{"formula": "Y3Ge2S", "sg": "Immm", "xc": "DFT-r2SCAN", "mean ε2 over 800–2500 nm (interband only, no Drude term)": 17}
{"formula": "V-W-Mo compound VW₅Mo₆", "sg": "Immm, orthorhombic", "xc": "DFT-r2SCAN", "remark": "metallic, and in good metals electrons carry most of the heat", "Pugh's ratio B/G": 2.09, "longitudinal wave speed c_L [km/s]": 5.85, "transverse sound velocity [km/s]": 3.16, "mean acoustic wave velocity [km/s]": 3.53, "Debye temperature [K]": 421, "minimum lattice thermal conductivity [W/mK]": 1.1}
{"formula": "Ba-Ag-Au-In compound Ba₂Ag₃Au₄In", "sg": "P4̄m2, tetragonal", "xc": "DFT-r2SCAN", "In quadrupolar coupling magnitude [MHz]": 70.9, "position of the highest-frequency peak in the indium NQR spectrum [MHz]": 11.8}
{"formula": "Fe-Pd-Pt compound Fe₂Pd₄Pt₃", "sg": "C2/m, monoclinic", "xc": "DFT-r2SCAN", "mean net atomic charge of Fe from Bader analysis [e]": 0.92, "mean net atomic charge of Pd from Bader analysis [e]": -0.13, "mean net atomic charge of Pt from Bader analysis [e]": -0.44}
{"formula": "Cu₃ZnCr₈Se₁₆ (copper zinc chromium selenide)", "sg": "R3m, rhombohedral", "xc": "DFT-r2SCAN", "D(E_F) [per eV per atom]": 0.36}
{"formula": "NaCd₂GaS₄ (sodium cadmium gallium sulfide)", "sg": "I4̄2m, tetragonal", "xc": "r²SCAN + spin-orbit coupling", "spin splitting of the valence band [meV]": 0.00, "conduction-band spin splitting [meV]": 0.00}
{"formula": "Ag-Au-Sn compound Ag₆Au₃Sn", "sg": "P2₁/m, monoclinic", "xc": "DFT-r2SCAN", "E_f [eV per atom]": 0.0}
{"formula": "Mn-Rh-In compound Mn₂Rh₃In", "sg": "Cmmm, orthorhombic", "xc": "DFT-r2SCAN", "In quadrupolar coupling magnitude [MHz]": 57.9, "position of the highest-frequency peak in the indium NQR spectrum [MHz]": 9.32}
{"formula": "CaAuO2", "sg": "C2/m", "xc": "DFT-r2SCAN", "Au–O nearest-neighbor distance [angstrom]": 2.02, "Ca–O nearest-neighbor distance [angstrom]": 2.45}
{"formula": "LiNbOsAl", "sg": "F-43m", "xc": "DFT-r2SCAN", "CIELAB lightness": 75, "redness (a*)": -4, "yellowness (b*)": 5, "chroma (C*_ab)": 6}
{"formula": "orthorhombic I", "xc": "r²SCAN+rVV10 shifted to the HSE06 gap", "long-wavelength refractive index": 3.14, "high-frequency relative permittivity": 9.85, "refractive index at 589 nm": 5.34, "Δn(λ → ∞)": 2.169, "Δn at 589 nm": 5.371, "photon energy hν at the 1 per micron onset of direct absorption [eV]": 2.11, "measured": "refractive index = 3.34 (at 1800 nm)"}
{"formula": "RbSbS₆", "sg": "P2₁/c, monoclinic", "case": "Mössbauer hyperfine parameters of 121Sb", "xc": "r²SCAN+rVV10", "chemical isomer shift of antimony with respect to InSb [mm/s]": -4.39, "Sb quadrupole interaction eQV_zz [mm/s]": 11.79, "Sb-site V_zz [×10²¹ V/m²]": -26.9, "EFG asymmetry parameter η at the Sb site": 0.15}
{"formula": "La₂PS", "sg": "R3̄m, rhombohedral", "xc": "r²SCAN+rVV10", "CIELAB lightness": 53, "redness (a*)": -10, "yellowness (b*)": -12, "chroma (C*_ab)": 16}
{"formula": "Ti5B2Bi", "sg": "I4/mcm", "xc": "DFT-r2SCAN", "Bi quadrupolar coupling magnitude [MHz]": 226, "position of the highest-frequency peak in the bismuth NQR spectrum [MHz]": 37.7}
{"formula": "Cs2MnP2Se6", "sg": "P21/c", "xc": "DFT-HSE06", "calculated bandgap energy [eV]": 2.7, "measured": "band gap = 2.19 eV (powder, 295 K, diffuse reflectance)"}
{"formula": "Ba₂ZnSb (barium zinc antimonide)", "sg": "Amm2, orthorhombic", "xc": "r²SCAN+rVV10", "C11 [GPa]": 42.6, "C12 [GPa]": 21.4, "C13 [GPa]": 16.3, "C22 [GPa]": 51.3, "C23 [GPa]": 20.4, "C33 [GPa]": 50.7}
{"formula": "Zr-Au-In compound Zr₂Au₆In", "sg": "C2/m, monoclinic", "xc": "DFT-r2SCAN", "C46 [GPa]": 3.6}
{"formula": "Sc-Co-Au compound Sc₄CoAu", "sg": "C2/c, monoclinic", "xc": "DFT-r2SCAN", "CIELAB lightness": 75, "redness (a*)": 0.00, "yellowness (b*)": 5, "chroma (C*_ab)": 5}
{"formula": "Ti₃Te₃S", "sg": "P2₁/m, monoclinic", "xc": "DFT-r2SCAN", "E_f [eV per atom]": -1.0}
{"formula": "KPbVBr₆ (potassium lead vanadium bromide)", "sg": "P3̄1c, trigonal", "xc": "r²SCAN+U+rVV10", "vanadium site moment [μ_B]": 1.86}
{"formula": "Cr-Fe-Ir compound CrFe₃Ir₄", "sg": "I4/mmm, tetragonal", "xc": "DFT-r2SCAN", "chromium site moment [μ_B]": -2.52}
{"formula": "C₁₀H₆Te₂", "sg": "P1̄, triclinic", "xc": "r²SCAN+rVV10", "mean C Bader volume [Å³]": 11.4, "mean H Bader volume [Å³]": 6.2, "mean Te Bader volume [Å³]": 36.6}
{"formula": "K₂NaCa₂TiSi₇O₁₉(OH)", "sg": "P1̄, triclinic", "xc": "DFT-r2SCAN", "shear modulus G [GPa]": 39.7, "Young's modulus E [GPa]": 99.4, "ν": 0.25, "density ρ [g/cm^3]": 2.81, "bulk modulus B [GPa]": 62.6, "universal anisotropy factor A_U": 0.78, "measured": "density = 2.82 g/cm³ (tinaksite)"}
{"formula": "K₂PbP₄O₁₂", "sg": "I4̄, tetragonal", "xc": "r²SCAN shifted to the HSE06 gap", "refractive index perpendicular to the c axis at 589 nm": 1.64, "refractive index at 589 nm for light polarized along c": 1.66}